Computed values

Q: What does SevenNet-l3i5 (machine-learned potential) give for RuNi4Al5 (P4/mmm)?
A: The volume is 12.5 Å³/atom.

Q: What does SevenNet-l3i5 (machine-learned potential) give for Cu2ZnGeS2Te2 (C2)?
A: The volume is 23.3 Å³/atom.

Q: What does BEEF-vdW give for V3Cr5 (P4/mmm)?
A: The volume is 12.2 Å³/atom.

Task: estimate the hybrid DFT (HSE06) result for MgLa4Ag2Zn (R-3m, #166) (-0.5% uniaxial strain along [0001]).
Answer: volume 28.8 Å³/atom

Q: What does PET-MAD-S 1.6+D3(BJ) (machine-learned potential) give for C6H18SSi2 (C2/c, #15) (at 4 GPa)?
A: The volume is 7.8 Å³/atom.
Measurements on C6H18SSi2 (C2/c) at ambient pressure find a volume of 10.43 Å³/atom (100 K, diffraction).

Q: What does DFT (PBEsol) give for SrCa3Cu4 (P3m1, #156) (-1% uniaxial strain along [1-100])?
A: The volume is 26.5 Å³/atom.

Task: estimate the DFT (PBEsol) result for CdIn5Zn2 (I4/mmm, #139).
Answer: volume 22.3 Å³/atom

Q: What does vdW-DF give for W3MoO12 (Pmmm, #47) (-0.8% biaxial strain in the (010) plane)?
A: The volume is 14.1 Å³/atom.

Task: estimate the BLYP result for NaCl-type hafnium carbide.
Answer: volume 13.0 Å³/atom

Task: estimate the DFT (PBEsol) result for YNi4B (P6/mmm, #191) (at 7.5 GPa).
Answer: volume 11.5 Å³/atom

Task: estimate the HSE06+D3 result for C14H24Si2 (C2/m, #12).
Answer: volume 9.8 Å³/atom
Experiment gives C14H24Si2 (C2/m) a volume of 10.27 Å³/atom (173 K, diffraction).

Task: estimate the rev-vdW-DF2 result for BaCu2Bi4 (Cmmm, #65) (-1.6% biaxial strain in the (010) plane).
Answer: volume 27.8 Å³/atom